Computed values

L12 ZrIr$_3$ by PBE → elastic modulus C$_{44}$ 199.6 GPa, Poisson's ratio (Hill) 0.264, speed of sound (longitudinal, polycrystalline) 5.188 km/s, transverse elastic wave velocity in the polycrystal 2.939 km/s, elastic Debye temperature θ$_D$ 388.3 K
TlInNP (R3m, #160), under 1.5 GPa by PBEsol (remark: doubtful) → mean Fermi speed 4.002 10⁵ m/s
hafnium zirconate (P2$_1$/c, #14) by LAK (remark: doubtful: it includes the strain energy of another functional's geometry) → energy relative to the R$\bar{3}$m phase -59.72 meV/atom
fluorite hafnium dioxide by PBEsol → Voigt–Reuss–Hill shear modulus 120.7 GPa, Young's modulus (Voigt–Reuss–Hill average) 315.4 GPa, energy relative to the Pca21 phase 48.01 meV/atom, Poisson's ratio (Hill) 0.307, speed of sound (longitudinal, polycrystalline) 6.260 km/s; vs experiment: HfO2 (P21/c): shear modulus 109.2 GPa (powder, sonic resonance at room temperature); HfO2 (monoclinic, P21/c): Young's modulus 240 GPa (298 K); HfO2 (phase not stated): Poisson's ratio 0.25 (bulk value)
CdHgSSe (R3m, #160), ε_[0001] = +1.6%, uniaxial by LAK → strain energy per atom 1.440 meV/atom, stress along the uniaxial loading direction (positive for tension) 1.068 GPa
SnSiO$_4$ (Cmmm, #65) by SevenNet-l3i5 (machine-learned potential) → K$_0$ 216 GPa
BiNbTe₂ (P3̄m1) by PBE → volume per atom 28.3 Å3/atom
PdAu$_2$Ag$_2$Sb (P$\bar{4}$m2, #115), +3% [110]/[001] shear strain by LDA → DOS within ~0.2 eV of E$_F$ 0.418 states/eV per atom, strain energy per atom 1.259 meV/atom, shear stress component 0.727 GPa
PtPdNi$_2$ (P4mm, #99) by PET-OMat-S (machine-learned potential) → elastic modulus C$_{44}$ 105.7 GPa, Poisson's ratio (Hill) 0.338, speed of sound (longitudinal, polycrystalline) 4.732 km/s, transverse elastic wave velocity in the polycrystal 2.340 km/s, elastic Debye temperature θ$_D$ 331.0 K
GeNiSi (F$\bar{4}$3m, #216) by MACE-MPA-0 (machine-learned potential) → Voigt–Reuss–Hill shear modulus 36.49 GPa, Young's modulus (Voigt–Reuss–Hill average) 99.86 GPa, elastic modulus C$_{11}$ 185.4 GPa, elastic modulus C$_{12}$ 97.21 GPa, elastic modulus C$_{44}$ 32.15 GPa
As$_2$SeTe$_2$ (C2/m, #12) by PBE+D4 → computed E$_{gap}$ 0.00 eV; vs experiment: As2SeTe2 (amorphous): optical gap 0.83 eV (298 K, glass; edge at 15% transmission, 0.178 cm thick (absorption about 8 cm-1), optical transmission)
Li$_2$Mn$_3$NbO$_8$ (C2/m, #12) by vdW-DF → heat of formation -2.33 eV atom⁻¹
ScBN2 (P3m1) by vdW-DF → directionally averaged hole effective mass (harmonic mean) 1.279 m_0
Cs2SnGeBr6 (P4/m), +0.8% biaxial strain in the (100) plane by LDA → computed direct band gap 0.240 eV; vs experiment: unstrained Cs2SnGeBr6 (alloy, Pm-3m): band gap 1.9 eV (diffuse reflectance)
gallium mononitride (P6$_3$/mmc, #194) by PBE+D3(BJ) (remark: doubtful: it includes the strain energy of another functional's geometry) → ΔE relative to the WZ phase 565.8 meV/atom
Sr$_4$Bi$_3$ (I$\bar{4}$3d, #220), +2.4% [110]/[001] shear strain by PBE+D4 (remark: doubtful) → DOS within ~0.4 eV of E$_F$ 0.548 states/eV per atom
HfIr$_2$NiSi$_4$ (Pm, #6) by LAK → computed E$_{gap}$ 0.00 eV
SnGeO$_4$ (Cmmm, #65), ε_[001] = -3%, uniaxial by PBE → volume per atom 11.4 Å3/atom
BeCd3S2Se2 (P3m1), -0.5% biaxial strain in the (11-20) plane by PBE → directionally averaged hole effective mass (harmonic mean) 0.379 m_0
ZrSn3S8, sheet, +2.4% biaxial strain in its plane by LDA → computed direct band gap 0.946 eV
LiAg$_3$ (P6$_3$/mmc, #194) by PBE → computed E$_{gap}$ 0.00 eV
alpha-PbO2-type titanium(IV) oxide, under uniaxial strain of +2% in the [010] direction, other dimensions fixed by vdW-DF-cx → directionally averaged hole effective mass (harmonic mean) 1.147 m_0; vs experiment: unstrained TiO2 (anatase, I41/amd): hole mass 0.8 m_e
Sb$_2$AlP$_3$ (Cm, #8) by PBEsol → DOS within ~0.4 eV of E$_F$ 0.304 states/eV per atom
FeCoNi (P3m1, #156) by r²SCAN+rVV10 → net magnetic moment μ 1.75 μ_B/atom; vs experiment: Fe0.3333Co0.3333Ni0.3333 (alloy, Fm-3m): saturation moment per atom 1.7 μB (5 K, SQUID magnetometry)